BaCd2S3 (Cmmm) by RPBE -> cell volume per atom 30 Å³/atom
rhombohedral Bi8Te9 (R-3m), +2.25% isotropic strain within the (0001) plane by PBE+D4 -> cell volume per atom 35 Å³/atom [measured: unstrained Bi8Te9 (R-3m): volume 34.02 Å³/atom (diffraction)]
monoclinic AlGa3N4 (Pm), -2.25% isotropic strain within the (001) plane by GGA-PBEsol -> cell volume per atom 11 Å³/atom
trigonal Ag2Al3 (P-3m1), uniaxial strain ∥ [0001]: -3% by EAM (force field) -> cell volume per atom 19 Å³/atom